rock-salt PbSe, at 6 GPa | PET-OMAD-S (machine-learned potential) | shear modulus (Hill average) 25.40 GPa | Young's modulus (Hill average) 68.65 GPa | elastic constant C11 197.7 GPa | elastic constant C12 16.75 GPa | elastic constant C44 6.67 GPa | Poisson's ratio (Hill average) 0.351 [lab value: PbSe (Fm-3m) at ambient pressure: shear modulus = 25.3 GPa (300 K, from measured sound speeds, ultrasonic pulse-echo), C12 = 19.3 GPa (300 K), C44 = 15.9 GPa (300 K), Poisson's ratio = 0.27 (polycrystal, PECS sintered); PbSe (rock salt, Fm-3m) at ambient pressure: Young's modulus = 65.2 GPa (ultrasonic sound velocity), C11 = 123.7 GPa (298 K)]
orthorhombic InGaBN$_{3}$ in Imm2 | PET-OMat-S (machine-learned potential) | shear modulus (Hill average) 71.40 GPa | Young's modulus (Hill average) 190.3 GPa | Poisson's ratio (Hill average) 0.333 | Vickers hardness (empirical estimate) 10.78 GPa | longitudinal speed of sound in a polycrystal 6.826 km/s | transverse speed of sound in a polycrystal 3.416 km/s
tetragonal Ti$_{2}$FeRe in P4/mmm | PET-OMAD-S (machine-learned potential) | shear modulus (Hill average) 79.35 GPa | Young's modulus (Hill average) 210.4 GPa | highest zone-centre vibration of the computed cell 330.1 cm⁻¹ | energy of mixing from TiRe and TiFe in the Pm-3m structure 50.74 meV/atom | Poisson's ratio (Hill average) 0.326 | longitudinal speed of sound in a polycrystal 5.468 km/s
tetragonal TaCoNiAl in P4mm | SevenNet-0 (machine-learned potential) | shear modulus (Hill average) 51.97 GPa | Young's modulus (Hill average) 142.3 GPa | elastic constant C11 218.4 GPa | elastic constant C12 153.0 GPa | elastic constant C13 161.2 GPa | elastic constant C33 253.8 GPa
α-AgGaO$_{2}$ | GGA-PBEsol | shear modulus (Hill average) 49.22 GPa | Young's modulus (Hill average) 133.6 GPa | elastic constant C11 244.3 GPa | elastic constant C12 89.94 GPa | elastic constant C13 84.01 GPa
trigonal TaNbMoP$_{3}$ in P3m1 | PET-OMat-S (machine-learned potential) | shear modulus (Hill average) 124.3 GPa | Young's modulus (Hill average) 307.6 GPa | elastic constant C11 284.5 GPa | elastic constant C12 111.2 GPa | elastic constant C13 141.1 GPa | elastic constant C33 450.8 GPa
tetragonal WMoC in I$\bar{4}$m2 | PET-MAD-S 1.6 (machine-learned potential) | shear modulus (Hill average) 141.1 GPa | Young's modulus (Hill average) 365.5 GPa | elastic constant C11 617.8 GPa | elastic constant C12 133.0 GPa | elastic constant C13 179.9 GPa | elastic constant C33 467.1 GPa
Sc2SbP in P4/mmm | PET-OMAD-S (machine-learned potential) | shear modulus (Hill average) 45.65 GPa | Young's modulus (Hill average) 116.3 GPa | highest zone-centre vibration of the computed cell 290.2 cm⁻¹ | energy of mixing from ScSb and ScP in the Fm-3m structure 125.9 meV/atom | Poisson's ratio (Hill average) 0.273 | longitudinal speed of sound in a polycrystal 5.580 km/s